Computed values

Experimentally, LaNi3Cu2 (P6/mmm) has a formation enthalpy of -128.3 kJ/mol (298 K). At the MACE-MPA-0 (machine-learned potential) level, orthorhombic LaNi3Cu2 (space group Cmmm, No. 65) shows an E_f of -0.3 eV per atom.
At the PBEsol level, tetragonal BaSr3Hf4O12 (space group P4/mmm, No. 123) shows a volume of 14 Å³ per atom.
According to PBEsol, tetragonal Ca2RhLiN (space group P4/mmm, No. 123) has a volume of 19 Å³ per atom.
At the HSE06+D3 level, orthorhombic SiH3Br (space group Cmc2_1, No. 36) (at 1 GPa) shows a lowest Γ-point phonon frequency excluding acoustic modes (imaginary reported as negative) of 45.07 1/cm.
At the r²SCAN level, monoclinic Sc2TlO4F (space group C2/m, No. 12) shows a directionally averaged hole effective mass (harmonic mean) of 1.438 m_e, a G_VRH of 45.52 GPa, an isotropic Young's modulus in the Voigt–Reuss–Hill (VRH) scheme of 124.3 GPa, a ν_H of 0.366 and a v_L (polycrystal) of 5.609 km s⁻¹.
At the PET-MAD-S 1.6 (machine-learned potential) level, rhombohedral AgCl3 (space group R-3m, No. 166) (remark: without LO-TO splitting) shows a highest optical phonon frequency at Γ of 276 1/cm.
At the GAM level, tetragonal K2CsOBr (space group P4/mmm, No. 123) (remark: doubtful: the gap is so narrow that the bands may be inverted) shows a directionally averaged hole effective mass (harmonic mean) of 0.760 m_e.
At the PBEsol level, rhombohedral Cd4Zn3S6Se (space group R3m, No. 160) (at 2 GPa) shows a volume of 22 Å³ per atom.
At the PBEsol level, trigonal Rh2CuAl2 (space group P3m1, No. 156) shows an in-plane ρλ product of 13.19 10⁻¹⁶ Ω m², an out-of-plane (c-axis) ρλ product of 20.51 10⁻¹⁶ Ω m², a ν_H of 0.363, a v_L (polycrystal) of 5.574 km s⁻¹, an isotropic aggregate V_S of 2.582 km s⁻¹ and a Debye characteristic temperature from elastic data of 353.1 K.
According to PBEsol, TaRhPtZn (space group I-4m2) has an E_f of -0.6 eV per atom.
According to PBEsol, L10 FePt (space group P4/mmm, No. 123) (+2% uniaxial strain along [100]) (remark: without LO-TO splitting) has a highest optical phonon frequency at Γ of 238 1/cm.
According to PBEsol, orthorhombic TiW3CN3 (space group Pmm2, No. 25) has a volume of 10 Å³ per atom.
According to SCAN+rVV10, Na2In2TeSe3 (space group C2) (remark: doubtful: it includes the strain energy of another functional's geometry) has an E_f of -0.9 eV per atom.
At the PET-OMAD-S (machine-learned potential) level, cubic Rh7Pt (space group Fm-3m, No. 225) (remark: without LO-TO splitting) shows a highest optical phonon frequency at Γ of 240 1/cm.
When MgZnO2 (alloy, P63mc) is measured, the band gap is 4.5 eV (film). According to DSH, tetragonal MgZnO2 (space group P4/nmm, No. 129) (2 + 2 superlattice) has a calculated electronic band gap of 5.1 eV.
At the PBEsol level, monoclinic Li4HfPtO6 (space group C2, No. 5) (remark: doubtful) shows a directionally averaged hole effective mass (harmonic mean) of 2.485 m_e.
According to PET-OMat-S (machine-learned potential), hexagonal LiNbTe2 (space group P6_3/mmc, No. 194) has a volume of 23 Å³ per atom.
According to PET-OMAD-S (machine-learned potential), monoclinic LuWO4 (space group P2/c, No. 13) (at 10 GPa) (remark: without LO-TO splitting) has a highest optical phonon frequency at Γ of 805 1/cm.
According to r²SCAN+rVV10, rhombohedral Ge3S5Se (space group R3, No. 146) has a ρ of 4.137 g/cc, an avg. NN distance r_NN of 2.414 Å, a unit-cell parameter a of 5.961 Å, a length of lattice vector c of 17.89 Å and a ⟨d_NN⟩ (Ge site, 6-fold coordination) of 2.431 Å.
At the r²SCAN level, trigonal Ni2AuSn2 (space group P3m1, No. 156) (at 12 GPa) shows a unit-cell parameter a of 4.179 Å, a length of lattice vector c of 5.182 Å, a ρ of 11.69 g/cc, an avg. NN distance r_NN of 2.517 Å, a shortest Ni–neighbor distance in the first coordination shell of 2.443 Å and a distance from Ni to its farthest first-shell neighbor of 2.744 Å.
At the PET-OMAD-S (machine-learned potential) level, cubic ScYAuAg (space group F-43m, No. 216) shows a volume of 21 Å³ per atom.
At the r²SCAN level, orthorhombic Fr2CaTe2 (space group Ibam, No. 72) shows a ρ of 4.700 g/cc, an avg. NN distance r_NN of 3.404 Å, a unit-cell parameter a of 8.501 Å, a unit-cell parameter b of 15.78 Å, a length of lattice vector c of 7.810 Å and a ⟨d_NN⟩ (Ca site, 4-fold coordination) of 3.057 Å.
According to optB88-vdW, ZrIr2Fe (space group P4/mmm) has an average DOS within approximately ±0.4 eV of the Fermi level of 1.023 states/eV per atom, a spin polarization P close to the Fermi level of -29.22 % and a maximum site-projected spin moment of 1.705 μ_B.
According to LDA, orthorhombic Hf6Nb2CrIn3 (space group Cmmm, No. 65) (remark: doubtful: it includes the strain energy of another functional's geometry) has an E_f of -0.1 eV per atom.